## AlGa$_2$In$_2$As$_3$P$_2$ in Cm
r2SCAN+D3(BJ) results
cell volume per atom: 23.5 Å^3/atom

## Mo$_3$Nb$_5$ in P4/mmm, +1% biaxial strain in the (100) plane
SevenNet-l3i5 (machine-learned potential) results
strain energy per atom: 2.252 meV/atom
average in-plane stress (σ$_{xx}$ + σ$_{yy}$)/2 (tensile > 0): 2.036 GPa

## infinite-layer CuSrO$_2$ in P4/mmm
vdW-DF-cx results
remark: without LO-TO splitting
highest Γ-point phonon frequency: 517 cm⁻¹
expt.: CuSrO2 (Cmcm): highest zone-centre phonon = 580 cm⁻¹ (single crystal, polarized far-infrared reflectivity fit)

## SiSn in P3m1
OFR2 results
mean density of states in a window of roughly ±0.2 eV centred on E$_F$: 0.188 states/eV per atom

## SnGe$_2$C in R3m
r2SCAN results
heat of formation: 0.45 eV atom⁻¹

## ZnBeGe$_2$As$_4$ in I-4
WC results
conduction-band effective mass: 0.20 mₑ

## TaW in Fd-3m
r2SCAN results
cell volume per atom: 16.8 Å^3/atom

## VHfSe$_2$Te$_2$ in P-6m2, on the lattice of HfMoSe2Te2
BEEF-vdW results
lowest zone-center optical phonon frequency (negative if imaginary): 14.76 cm⁻¹

## CaRb$_2$F$_4$ in I4/mmm
PBEsol results
heat of formation: -3.23 eV atom⁻¹

## SrZnO2 in R-3m
PBEsol results
elastic constant C$_{13}$: 51.95 GPa
elastic constant C$_{33}$: 191.1 GPa
elastic constant C$_{44}$: 3.60 GPa
polycrystalline Poisson's ratio ν (Hill average): 0.400

## Ca$_2$SrBaO$_2$Se$_2$ in P3m1
r2SCAN+D3(BJ) results
ε(0): 9.3

## Y$_4$Ba$_3$O$_9$ in R3
r2SCAN+D3(BJ) results
remark: doubtful: it includes the strain energy of another functional's geometry
heat of formation: -3.52 eV atom⁻¹